Task: estimate the DFT-r2SCAN result for AlGa2NP2 in Imm2, no. 44 (-3% biaxial strain in the (001) plane).
Answer: calculated smallest valence-to-conduction band gap at the same k-point 0.419 eV

Q: What does r2SCAN+D3(BJ) give for 1T-PdSe2 in P-3m1 (at 4 GPa) (remark: doubtful: the k-mesh, or the interpolation on it, may be too coarse)?
A: The minimum optical phonon frequency ω_min at the Γ point (imaginary modes negative) is 122.1 cm-1.

Q: What does DFT-HSE06 give for In3GaAs3Sb in P3m1, no. 156?
A: The calculated band gap is 0.00 eV.

Task: estimate the vdW-DF2 result for Sr4GeSe5 in I4, no. 79.
Answer: calculated smallest valence-to-conduction band gap at the same k-point 2.644 eV

Task: estimate the DFT-PBEsol result for barium zincate in Cmcm, no. 63 (+1% biaxial strain in the (010) plane).
Answer: E_strained − E_unstrained 1.605 meV per atom and average in-plane stress (tensile positive) 1.681 GPa

Task: estimate the DFT-r2SCAN result for LaBa2O3F in P4/nmm, no. 129 (remark: doubtful).
Answer: hole effective mass m_h* harmonically averaged over directions 1.269 m₀

Q: What does DFT-r2SCAN give for Ba4TeSI2 in P2/m, no. 10?
A: The average DOS within approximately ±0.2 eV of the Fermi level is 0.472 states/eV per atom.

Measurements on NiB (Cmcm) find a volume of 8.02 Å³/atom (diffraction).
Q: What does TM give for CrB-type nickel monoboride?
A: The cell volume per atom is 7.8 Å3/atom.

Task: estimate the HISS+SOC result for SnHgAg2S2Te2 in Fmm2, no. 42.
Answer: CBM effective mass 0.12 m₀

Q: What does MACE-MPA-0 (machine-learned potential) give for Ru3W in P6_3/mmc, no. 194?
A: The formation enthalpy is -0.08 eV/atom.

Task: estimate the PBEsol on HSE06 bands + SOC result for CdMgO2 in R-3m, no. 166.
Answer: directionally averaged electron mobility at room temperature 295.8 cm² V⁻¹ s⁻¹, basal-plane component of the electron mobility tensor at room temperature 274.5 cm² V⁻¹ s⁻¹ and μ_e along c at room temperature 338.4 cm² V⁻¹ s⁻¹

Q: What does DFT-r2SCAN give for AgCsSeF6 in P312, no. 149 (remark: doubtful)?
A: The CBM effective mass is 1.53 m₀.

Q: What does DFT (LDA) give for ScFe2MoN in P4/mmm, no. 123 (on the lattice of MoFe2GaN)?
A: The average DOS within approximately ±0.2 eV of the Fermi level is 1.269 states/eV per atom, the spin polarization near the Fermi level is -37.86 % and the highest spin magnetic moment among all atomic sites is 1.338 μ_B.

When HfSe2 (1T, P-3m1) is measured, the smallest direct gap is 2.02 eV (reflectivity).
Q: What does revPBE0 give for hafnium diselenide in R-3m, no. 166?
A: The calculated smallest valence-to-conduction band gap at the same k-point is 2.951 eV.

Task: estimate the DFT-HSE06 result for HgMg3Te4 in P-43m, no. 215 (at 2 GPa).
Answer: calculated smallest valence-to-conduction band gap at the same k-point 2.069 eV

Q: What does DFT-PBEsol give for WTiSe2Te2 in P3m1, no. 156?
A: The average DOS within approximately ±0.2 eV of the Fermi level is 0.358 states/eV per atom.

Task: estimate the LDA (VWN) result for AuCrZr2 in Fm-3m, no. 225 (on the lattice of Zr2MoAu).
Answer: magnetic moment 0.00 Bohr magnetons per atom

Q: What does DFT-PBEsol give for Sn2Co2Sr in I4/mmm, no. 139?
A: The elastic modulus C33 is 110.3 GPa, the elastic modulus C44 is 38.59 GPa, the Poisson's ratio (Voigt–Reuss–Hill average) is 0.307, the longitudinal acoustic velocity (polycrystalline average) is 4.160 km s⁻¹, the polycrystalline shear wave velocity is 2.196 km s⁻¹ and the elastic Debye temperature θ_D is 267.5 K.

Q: What does BEEF-vdW give for In3Cd2NaBa6 in Immm, no. 71?
A: The average DOS within approximately ±0.4 eV of the Fermi level is 0.818 states/eV per atom.

Task: estimate the vdW-DF3-opt2 result for HfScP2 in C2/m, no. 12.
Answer: cell volume per atom 18.0 Å3/atom

Q: What does LC-ωPBE give for SnHfCd2O6 in R3, no. 146 (-3% biaxial strain in the (0001) plane)?
A: The calculated band gap is 9.29 eV.

Task: estimate the DFT (LDA) result for Al2YN3 in Cmc2_1, no. 36 (on the lattice of InAl2N3).
Answer: calculated smallest valence-to-conduction band gap at the same k-point 2.655 eV

Task: estimate the DFT-HSE06 result for AlInPSb in Pmm2, no. 25 (-1% biaxial strain in the (001) plane).
Answer: calculated band gap 0.86 eV

Experimentally, LiInO2 (I41/amd) has an optical gap of 4.0 eV (from a Tauc plot, at an unstated temperature, by diffuse reflectance, on a powder).
Q: What does DFT (LDA) give for tetragonal lithium indium oxide?
A: The calculated band gap is 2.08 eV.

Task: estimate the optB88-vdW result for ZnCd3O4 in Pm, no. 6 (+5.4% shear strain between [001] and [010]).
Answer: E_strained − E_unstrained 2.587 meV per atom and shearing stress 1.006 GPa

Q: What does DFT-HSE06 give for open-framework Si (Si24) in Cmcm (+1.12% shear strain between [010] and [001])?
A: The minimum optical phonon frequency ω_min at the Γ point (imaginary modes negative) is 61.19 cm-1.

Measurements on unstrained NiPtSi (P-62m) find a band gap of 0 eV (metallic, no gap).
Q: What does WC give for NiPtSi in F-43m, no. 216 (on the lattice of PtPdSi)?
A: The calculated band gap is 0.00 eV.

Q: What does DFT-PBEsol give for Ca2BaSeO6 in R-3, no. 148 (+2% biaxial strain in the (0001) plane, other dimensions held)?
A: The calculated smallest valence-to-conduction band gap at the same k-point is 2.574 eV.

Q: What does DFT (LDA) give for GeS2 in Pna21 (on the lattice of SiS2)?
A: The calculated smallest valence-to-conduction band gap at the same k-point is 2.108 eV.

Task: estimate the DFT-HSE06 result for LiNaSeO4 in I-4, no. 82.
Answer: formation enthalpy -1.43 eV/atom

Q: What does OFR2 give for YMgAl in Imma?
A: The formation enthalpy is -0.32 eV/atom.

Task: estimate the PET-OMat-S (machine-learned potential) result for SnPbSSe in R3m, no. 160 (+2.4% biaxial strain in the (0001) plane) (remark: without LO-TO splitting).
Answer: highest optical phonon frequency at Γ 207 cm-1